Ag3InSn2 [Cmcm]; r²SCAN; mean Bader charge on silver atoms: -0.29 e; mean Bader charge on indium atoms: 0.38 e; mean Bader charge on tin atoms: 0.25 e
Rb5PuO4 [P-1]; r2SCAN+rVV10; net magnetization: 0.00 μ_B/atom
Sr2Co2O5 [C2]; HSE; largest unsigned sphere-projected magnetic moment among cobalt sites: 2.78 Bohr magnetons; largest unsigned sphere-projected magnetic moment among oxygen sites: 0.25 Bohr magnetons; vs experiment: SrCoO2.5 (Ima2): ordered moment 3.12 μB (for Co, give or take 0.13, the larger of two, on the octahedral site, at 10 K, by neutron diffraction, on a powder)
La2PtTe [R3m]; r2SCAN+rVV10; imaginary part of the dielectric constant due to interband transitions at 0.5 eV: 52; imaginary part of the dielectric constant due to interband transitions at 0.75 eV: 35; imaginary part of the dielectric constant due to interband transitions at 1 eV: 15; imaginary part of the dielectric constant due to interband transitions at 1.25 eV: 16; imaginary part of the dielectric constant due to interband transitions at 1.5 eV: 10; imaginary part of the dielectric constant due to interband transitions at 2 eV: 3.4
CuMg14CoO16 [Pmmm]; r2SCAN+U shifted to the HSE06 gap; static index of refraction (electronic only): 1.77; ε_∞: 3.12; n(589 nm): 1.82; long-wavelength birefringence: 0.144; refractive-index anisotropy at 589 nm: 0.224; Abbe's number: 13
NiAu [P4/nmm]; r²SCAN; intensity reflection coefficient at 450 nm: 57 %; intensity reflection coefficient at 550 nm: 66 %; intensity reflection coefficient at 633 nm: 72 %; intensity reflection coefficient at 650 nm: 73 %
Gd2Rh2Cd [Immm]; r²SCAN; site-resolved magnetic moment (Gd): 7.11 Bohr magnetons; site-resolved magnetic moment (Rh): -0.09 Bohr magnetons
SrCaAg [Cmcm]; r²SCAN; formation energy from the elements: -0.14 eV/atom
Hf8C5N3 [R-3m]; r²SCAN; imaginary part of the dielectric constant due to interband transitions at 0.5 eV: 9.9; imaginary part of the dielectric constant due to interband transitions at 0.75 eV: 3.2; imaginary part of the dielectric constant due to interband transitions at 1 eV: 2.0; imaginary part of the dielectric constant due to interband transitions at 1.25 eV: 3.4; imaginary part of the dielectric constant due to interband transitions at 1.5 eV: 3.4; imaginary part of the dielectric constant due to interband transitions at 2 eV: 4.0
LaRhSe [P3m1]; r²SCAN; shear modulus μ: 31.8 GPa; elastic modulus (E): 86.8 GPa; Poisson coefficient: 0.37; mass per unit volume: 8.24 g cm⁻³; modulus of hydrostatic compression: 105 GPa; universal anisotropy index A^U: 1.4
C20H14F2 [P2_1/c]; r2SCAN+rVV10; ΔE(VB1–VB2): 0.07 eV
CaLaFeTiO6 [Pc]; r2SCAN+U; m_e* along b: 2.5 m_e; effective electron mass in the c direction: 3.1 m_e; electron effective mass m* parallel to the reciprocal axis a*: 21 m_e
LiRh2Si2 [P4/mbm]; r²SCAN; mean Bader charge on lithium atoms: 0.86 e; mean Bader charge on rhodium atoms: -1.07 e; mean Bader charge on silicon atoms: 0.64 e
Fe3Pd6Pt [P2_1/m], 57Fe Mössbauer resonance; r²SCAN; ⟨δ⟩ relative to α-Fe: 0.18 mm/s
MoNi3Pt4 [I4/mmm]; r²SCAN; formation energy from the elements: -0.16 eV/atom
Mg2Pd2Si [C2/c]; r²SCAN; density of electronic states at ε_F: 0.31 per eV per atom